Calculated properties

ScTaFe4 intermetallic in F-43m by MS-B86bl -> density of states within about 0.4 eV of the Fermi level 0.664 states/eV per atom, spin polarisation near the Fermi level -1.81 %, largest spin moment on one atom 2.078 μB [experiment: ScTaFe4 (alloy, P63/mmc): ordered moment 0.32 μB (for Fe, 1.5 K, neutron powder diffraction)]
YLuGe2O7 in C2, point defect H_i (q = 0), 33-atom supercell by GGA-PBEsol -> largest shift of a host atom 0.793 Å
(10-11) Hf2CN4 surface in P-3m1, 5.7 Å thick film by SevenNet-0 (machine-learned potential) -> surface energy 0.78 J/m²
delta-Pd2Al3 in P-3m1 by r²SCAN -> lattice constant a 4.214 Å, lattice constant c 5.167 Å [experiment: a = 4.219, c = 5.161 Å (D5_13)]